Calculated properties

According to AM05, CrB-type NiPr has an a of 3.802 Å, a lattice constant b of 10.546 Å and a lattice parameter c of 4.262 Å. Experimentally, it has a = 3.831, b = 10.543, c = 4.369 Å (diffraction, on the paper's own axes).
According to DFT (PBEsol), NdB4 [P4/mbm] has an a of 7.190 Å and a lattice parameter c of 4.086 Å. In experiments on it, a = 7.219, c = 4.102 Å (tetragonal).